## trigonal HfLi<sub>2</sub>F<sub>6</sub> [P-31m]
PBE results
remark: without LO-TO splitting
highest zone-center phonon frequency: 573 cm⁻¹

## monoclinic ordered NiSi<sub>0.25</sub>Ge<sub>0.75</sub> [Pm], biaxial ε<sub>∥</sub> = +2%, (100) plane
PET-OMat-S (machine-learned potential) results
volume: 13.5 Å³ per atom

## orthorhombic PbSi<sub>3</sub>C<sub>2</sub>Ge<sub>2</sub> [Cmm2], under an applied pressure of 5 GPa
PBE results
density of states within about 0.2 eV of the Fermi level: 0.241 states/eV per atom

## alpha-GeTe [R3m]
PBEsol results
lowest optical phonon at the zone centre (negative if imaginary): 77.84 cm⁻¹

## Co3PdFe3 [R3]
PBEsol results
density: 9.315 g/cm³
mean distance to the nearest neighbour: 2.456 Å
lattice constant a: 6.686 Å
lattice constant c: 6.227 Å
mean distance from the Fe site to its 12 nearest neighbours: 2.534 Å

## orthorhombic Ga<sub>2</sub>InV<sub>3</sub> [Pbcm]
PBE results
formation energy: 0.04 eV per atom

## cubic BiK<sub>3</sub>
optB88-vdW results
remark: without LO-TO splitting
highest zone-center phonon frequency: 114 cm⁻¹

## hexagonal ZnCsBr<sub>3</sub> [P6<sub>3</sub>/mmc]
PBE results
remark: doubtful
hole mass (harmonic mean over directions): 1.062 m_e

## rhombohedral AgLaO<sub>3</sub> [R-3c], initial structure: R-3c
revPBE results
volume: 14.4 Å³ per atom

## monoclinic ordered GeS<sub>0.25</sub>Te<sub>0.75</sub> [Pm]
GW (G0W0@PBE) results
remark: doubtful
computed band gap: 0.25 eV

## Mg2SSe [R-3m]
PBEsol results
elastic constant C33: 134.8 GPa
elastic constant C44: 49.46 GPa
Poisson's ratio (Hill average): 0.220
longitudinal speed of sound in a polycrystal: 6.209 km/s
transverse speed of sound in a polycrystal: 3.720 km/s
elastic Debye temperature: 460.9 K

## Co2NiAgAl4 [Pmmm], -1% uniaxial strain along [100]
PET-OMat-S (machine-learned potential) results
volume: 12.9 Å³ per atom

## SnZnS2 [R3m], +2.4% biaxial strain in the (0001) plane
LDA results
energy relative to the unstrained cell: 9.223 meV/atom
mean in-plane stress, positive in tension: 2.662 GPa

## orthorhombic Ni<sub>15</sub>Co<sub>2</sub>Ho<sub>5</sub>Ge<sub>8</sub> [Amm2]
PBE results
formation energy: -0.51 eV per atom

## InGaPAs [R3m], on the lattice of InGaPSb
PBE results
elastic constant C44: 27.42 GPa

## trigonal WPb<sub>2</sub>ZnO<sub>5</sub> [P3m1]
rev-vdW-DF2 results
density: 8.969 g/cm³
mean distance to the nearest neighbour: 2.130 Å
lattice constant a: 3.363 Å
lattice constant c: 14.05 Å
mean distance from the W site to its 6 nearest neighbours: 2.064 Å

## orthorhombic NbRuO<sub>4</sub> [Cmmm]
PBEsol results
lattice constant a: 6.491 Å
lattice constant b: 6.592 Å
lattice constant c: 3.093 Å
density: 6.473 g/cm³
mean distance to the nearest neighbour: 1.996 Å

## cubic NbHfCaSrO<sub>6</sub> [F-43m]
PBEsol results
volume: 13.2 Å³ per atom

## hexagonal NbC [P6<sub>3</sub>/mmc], using the NbN cell parameters
PBEsol results
elastic constant C13: 318.8 GPa
elastic constant C33: 662.7 GPa
elastic constant C44: 175.1 GPa
Poisson's ratio (Hill average): 0.321
longitudinal speed of sound in a polycrystal: 8.619 km/s
transverse speed of sound in a polycrystal: 4.428 km/s
experiment: unstrained NbC (fcc, Fm-3m): Poisson's ratio 0.21

## orthorhombic ZrO<sub>2</sub> [Pca2<sub>1</sub>]
PBE results
remark: doubtful: it includes the strain energy of another functional's geometry
energy relative to the P21/c structure: 23.64 meV/atom

## MnSnSe3 [R3], +1% uniaxial strain along [0001]
PBE results
net magnetic moment: 0.70 μB per atom

## FeCoB2 [Pmn21], +0.75% biaxial strain in the (001) plane
PBE results
longest distance from B to its first shell of neighbours: 1.816 Å
strain normal to the (001) plane: -0.597 %

## PbCaSn2O6 [P4/mmm]
LDA results
remark: without LO-TO splitting
highest zone-center phonon frequency: 810 cm⁻¹

## monoclinic ordered MoSe<sub>0.25</sub>Te<sub>1.75</sub> [Pm], biaxial ε<sub>∥</sub> = -2.4%, (001) plane
rev-vdW-DF2 results
mean in-plane stress, positive in tension: -4.095 GPa

## orthorhombic SnGaCu<sub>6</sub> [Pmm2], (001) biaxial strain, ε<sub>∥</sub> = +1.6%, ε<sub>⊥</sub> = 0
PBEsol results
mean distance to the nearest neighbour: 2.588 Å
shortest distance from Sn to its first shell of neighbours: 2.686 Å
longest distance from Sn to its first shell of neighbours: 2.725 Å

## tetragonal TiBaGe [P4/nmm]
PBE results
density of states within about 0.2 eV of the Fermi level: 1.407 states/eV per atom

## orthorhombic Bi<sub>2</sub>SnSe<sub>4</sub> [F222]
PBEsol results
lattice constant a: 8.284 Å
lattice constant b: 8.290 Å
lattice constant c: 11.61 Å
density: 7.106 g/cm³
mean distance to the nearest neighbour: 2.913 Å

## trigonal PtSeTe [P3m1], ε = +2.4% along [11-20], all other strain components zero
MACE-MPA-0 (machine-learned potential) results
remark: doubtful: it relaxed to a cell whose proportions differ from the given one's by over 8%
energy relative to the unstrained cell: 6.082 meV/atom
uniaxial stress, positive in tension: 3.334 GPa

## rhombohedral PbSn<sub>2</sub>Si [R3m], ε_[0001] = +1%, uniaxial
r2SCAN results
volume: 32.9 Å³ per atom

## fluorite-type CuAl<sub>2</sub>, biaxial ε<sub>∥</sub> = +1%, (111) plane
PET-MAD-S 1.6 (machine-learned potential) results
volume: 16.2 Å³ per atom
experiment: unstrained CuAl2 (I4/mcm): volume 14.96 Å³/atom (diffraction)

## cubic ordered Mg<sub>0.75</sub>Cd<sub>0.25</sub>S [P-43m], biaxial ε<sub>∥</sub> = -3%, (111) plane
PBEsol results
static dielectric constant: 7.1

## tetragonal RhHf<sub>2</sub> [I4/mcm]
PET-OMAD-S (machine-learned potential) results
formation energy: -0.57 eV per atom
experiment: RhHf2 (Fd-3m): formation enthalpy -201 kJ/mol (give or take 0.016)